When Mo1 Si4 W3 Zr4 in C2/m is calculated with r²SCAN, the near-Fermi-level density of states (DOS, window half-width ≈ 0.4 eV) is 0.438 states/eV per atom.
When CuSiO3 (copper metasilicate) in Pmma is calculated with r2SCAN+D3(BJ) (remark: not the ground state), the b lattice parameter is 2.829 angstrom and the unit-cell edge length c is 4.623 angstrom. In the lab, it shows a = 8.774, b = 2.833, c = 4.636 Å (orthorhombic, CuGeO3 type, powder, standard setting, X-ray diffraction, on the paper's own axes).
We ran HISS on the (11-20) surface of Co3NiCu2 in P-6m2 (4.9 Å film) and found that its maximum atom-resolved spin moment is 1.994 Bohr magnetons.
When a Rb_Ba center in B2 Ba1 Mg1 O5 in C2 (1/6 substitution) is calculated with PET-OMat-S (machine-learned potential), the substitution energy is 3.36 eV.
We ran HSE on Bi substituting for Ge (site 4 of 4) in SnGe in Cm (1 in 16) and found that its near-Fermi-level density of states (DOS, window half-width ≈ 0.4 eV) is 0.155 states/eV per atom.
When As1 Ga1 In2 Sb2 in I-4m2 is calculated with r2SCAN+D3(BJ) (remark: doubtful: it includes the strain energy of another functional's geometry), the E_f is -0.24 eV/atom.
When a Cd_Al center (site 2 of 3) in Al3 Ga3 N7 Sc1 in Cm (1/9 substitution) is calculated with HSE, the computed widest band gap in the vicinity of the Fermi level is 2.471 eV, the computed energy gap between occupied and unoccupied states is 1.071 eV, the net spin magnetization integrated over the cell is 1 Bohr magnetons and the maximum atom-resolved spin moment is 0.563 Bohr magnetons.
We ran HSE on Al1 La2 Si1(010) surface in Amm2 (film 4.5 angstroms in thickness) and found that its electron work function is 2.89 eV.
We ran rigid-ion Morse (force field) on NiSiO3 (nickel metasilicate) in C2/c and found that its K0 is 97 GPa.
When the (110) surface of Pb3Sn2S3Se2 in I4mm (11.8 Å film) is calculated with sX-LDA, the electron affinity χ is 3.36 eV.
We ran HSE on C3 Nb2 Ti2 in C2/m (remark: doubtful: it includes the strain energy of another functional's geometry) and found that its E_f is -0.87 eV/atom.
We ran r²SCAN on Fe2 V3(110) surface in P4/mmm (film 8.1 angstroms in thickness) (remark: doubtful) and found that its near-Fermi-level density of states (DOS, window half-width ≈ 0.2 eV) is 0.885 states/eV per atom, its spin polarization around the Fermi energy is -11.64 % and its maximum atom-resolved spin moment is 2.652 Bohr magnetons.
When a Zn_Ga center in Mo2GaC MAX phase (1/8 substitution) is calculated with MACE-MPA-0 (machine-learned potential), the substitution energy is 0.33 eV.
When a (010) film of MnFe6Al5 (about 12 Å thick ({110} on the underlying cubic axes)) is calculated with GGA-PBEsol, the magnetic moment is 0.55 μ_B/atom.
When a neutral V_Zn center in La1 P1 S1 Zn1 in R-3m (32-atom host supercell) is calculated with r²SCAN (remark: doubtful: the moment doesn't fit the electron count, so bands are partly filled on this k-mesh), the net spin magnetization integrated over the cell is 1.485 Bohr magnetons and the maximum atom-resolved spin moment is 0.157 Bohr magnetons.
When a neutral Sc_Ir center (4-fold site) in B2 Ir5 Sc2 Si1 in P4/mbm (40-atom host supercell) is calculated with GGA-PBEsol, the near-Fermi-level density of states (DOS, window half-width ≈ 0.4 eV) is 0.281 states/eV per atom.
We ran r2SCANh on Cs2NiPdC4N4Br2 in I4/mmm and found that its magnetic moment is 0.14 μ_B/atom.
We ran r2SCAN+rVV10 on Rh5Pt in P-62m and found that its near-Fermi-level density of states (DOS, window half-width ≈ 0.4 eV) is 1.695 states/eV per atom.
When Al4 As2 Ga1 N3 in P1 is calculated with PET-OMat-S+D3(BJ) (machine-learned potential), the shear modulus (VRH average) is 72.48 GPa, the modulus of elasticity (Hill average) is 181.7 GPa, the largest normal-mode wavenumber at the simulation cell's Brillouin-zone center is 633.5 cm⁻¹, the ΔE_mix vs. C2 Al5N3As2 and C2 Ga5N3As2 is 17.48 meV atom⁻¹, the VRH Poisson's ratio is 0.254 and the Vickers hardness (empirical model) is 10.94 GPa.
When As1 B5 P2 Sb2(100) surface in C2 (film 15.3 angstroms in thickness) is calculated with rVV10, the ionization potential (IP) is 4.92 eV.
When Ca1 O2 Zn1(10-10) surface in P3121 (film 15.7 angstroms in thickness) is calculated with PBEsol+D3(BJ), the computed smallest valence-to-conduction band gap at the same k-point is 2.332 eV.
When an Ag_Au center in Au (gold) in Fm-3m (12.5% Ag-doped) is calculated with SCAN+rVV10, the near-Fermi-level density of states (DOS, window half-width ≈ 0.4 eV) is 0.297 states/eV per atom.
We ran r2SCAN+D3(BJ) on SbP3S6 in Pmc21 (remark: doubtful: the cell and its end members may not have kept one structure) and found that its ΔE_mix vs. Pnma Sb2S3 and Pnma P2S3 is 30.96 meV atom⁻¹.
We ran r2SCAN+SOC on a neutral Al_Ag center (site 1 of 3) in Ag4 Al1 Ba2 Ga3 in C222 (30-atom host supercell) and found that its near-Fermi-level density of states (DOS, window half-width ≈ 0.4 eV) is 0.526 states/eV per atom.